Calculations on ordered In0.25Ga0.5Al0.25Sb (P-42m, no. 111) with r2SCAN+rVV10 yield an enthalpy of formation of -0.2 eV atom⁻¹.
Calculations on Ag2SrGeCl6 (R3, no. 146) with WC yield an enthalpy of formation of -1.3 eV atom⁻¹.
Calculations on CsLuScF7 (Amm2, no. 38) with LDA (remark: doubtful: it includes the strain energy of another functional's geometry) yield an enthalpy of formation of -4.0 eV atom⁻¹.
With rev-vdW-DF2, we obtain for La2CuZn (Pmm2, no. 25) (remark: doubtful: it includes the strain energy of another functional's geometry) an enthalpy of formation of -0.2 eV atom⁻¹.
With HSE06, we obtain for Ti2FeH2 (I4/mmm, no. 139) an enthalpy of formation of -0.2 eV atom⁻¹.
Calculations on AlNbO4 (Cmmm, no. 65) with LDA (remark: doubtful: it includes the strain energy of another functional's geometry) yield an enthalpy of formation of -3.2 eV atom⁻¹.
With LDA, we obtain for ordered Ba0.25Sr0.75ClBr (I4mm, no. 107) an enthalpy of formation of -2.6 eV atom⁻¹.
Calculations on In4Al2NP5 (Pm, no. 6) with MACE-MPA-0 (machine-learned potential) yield an enthalpy of formation of -0.3 eV atom⁻¹.
Calculations on Ti3Rh2Pt (P4/mmm, no. 123) with r2SCAN yield an enthalpy of formation of -0.8 eV atom⁻¹.
Calculations on Mg3Zn3S2Se2Te2 (C2) with HSE06 yield an enthalpy of formation of -1.1 eV atom⁻¹.
Calculations on ScRhZnCd3 (R3m, no. 160) with r2SCAN yield an enthalpy of formation of -0.2 eV atom⁻¹.
Calculations on Li3MoS3F3 (R3) with RPA@r2SCAN yield an enthalpy of formation of -1.8 eV atom⁻¹.
Calculations on ScIn3S6 (R3, no. 146) with r2SCAN+D3(BJ) (remark: doubtful: it includes the strain energy of another functional's geometry) yield an enthalpy of formation of -1.2 eV atom⁻¹.
Calculations on D019 YAl3 (P63/mmc, no. 194) with HSE06 (remark: doubtful: it includes the strain energy of another functional's geometry) yield an enthalpy of formation of -0.5 eV atom⁻¹. When it is measured, the formation enthalpy is -186 kJ/mol (give or take 0.019, at 298 K, by high-temperature Calvet calorimetry).
With r2SCAN+rVV10, we obtain for Sn3S4Se2 (C2/m, no. 12) (remark: doubtful: it includes the strain energy of another functional's geometry) an enthalpy of formation of -0.5 eV atom⁻¹.
With HSE06, we obtain for Mg3RhAl3Si2 (P-62m, no. 189) (remark: doubtful: it includes the strain energy of another functional's geometry) an enthalpy of formation of -0.4 eV atom⁻¹.
With PET-OMAD-S (machine-learned potential), we obtain for Sc6Li2CdGa3 (Immm, no. 71) an enthalpy of formation of -0.4 eV atom⁻¹.
Calculations on CaInCl3 (Cmcm, no. 63) with r2SCAN yield an enthalpy of formation of -2.0 eV atom⁻¹.
With PBEsol, we obtain for ScLiO2 (R-3m, no. 166) an enthalpy of formation of -2.9 eV atom⁻¹.
Calculations on ordered AlP0.2As0.2Sb0.6 (R3m, no. 160) with r2SCAN+D4 (remark: doubtful: it includes the strain energy of another functional's geometry) yield an enthalpy of formation of -0.3 eV atom⁻¹.
Calculations on RbCuC2 (P42/mmc, no. 131) with WC yield an enthalpy of formation of 0.4 eV atom⁻¹.
With TM, we obtain for Ca2Pd3As (R-3m, no. 166) an enthalpy of formation of -0.7 eV atom⁻¹.
With PBEsol, we obtain for KAgZn3S4 (Cm, no. 8) an enthalpy of formation of -0.7 eV atom⁻¹.
Calculations on Ti2SnS6 (P-3m1, no. 164) with LAK (remark: doubtful: it includes the strain energy of another functional's geometry) yield an enthalpy of formation of -1.2 eV atom⁻¹.